First-principles data

Task: estimate the r2SCAN+U result for LiCrF$_4$ (P2$_1$/c).
Answer: largest magnetic moment from the spin density integrated over an atomic sphere 2.37 μB, average spin splitting within 1 eV below the valence band maximum 0.011 eV, splitting between spin-up and spin-down bands averaged over the bottom 1 eV of empty states 0.011 eV and energy of the lowest competing magnetic order relative to the lowest altermagnetic order 0.0 meV per magnetic atom

Task: estimate the r2SCAN result for CrFeRh4Ga2 (P4/mmm).
Answer: Cr 3d electron count per atom (filled states) 4.9, occupied Cr 3d band center relative to the Fermi level -2.03 eV, Fe 3d electron count per atom (filled states) 6.4, occupied Fe 3d band center relative to the Fermi level -4.13 eV, Rh 4d electron count per atom (filled states) 8.4 and occupied Rh 4d band center relative to the Fermi level -3.09 eV

Q: What does r2SCAN give for Ba$_3$In$_2$Al$_3$ (P6$_3$/mmc)?
A: The cell volume per atom is 30.9 Å³ per atom.

Task: estimate the r2SCAN result for Pb$_3$UO$_6$ (Pnma).
Answer: cell volume per atom 17.6 Å³ per atom
In the lab, Pb3UO6 (Pnma) shows a volume of 17.39 Å³/atom (diffraction).

Task: estimate the r2SCAN+rVV10 result for C$_{24}$H$_{44}$N$_2$O$_4$ (P-1).
Answer: Bader volume averaged over C sites 8.2 Å³, Bader volume averaged over H sites 6.4 Å³, Bader volume averaged over O sites 17.8 Å³ and Bader volume averaged over N sites 14.0 Å³

Q: What does r2SCAN give for Al$_{10}$Si$_2$O$_{19}$ (Cmc2$_1$)?
A: The shortest Si–O distance is 1.60 Å and the shortest Al–O distance is 1.69 Å.

Q: What does r2SCAN+U+rVV10 give for In$_2$GaTiBr$_6$ (P-1)?
A: The Ti local moment is 0.88 μB.

Task: estimate the r2SCAN result for LaYPdAg (F-43m).
Answer: λ at the reflectance dip 460 nm and reflectance at the dip 36 %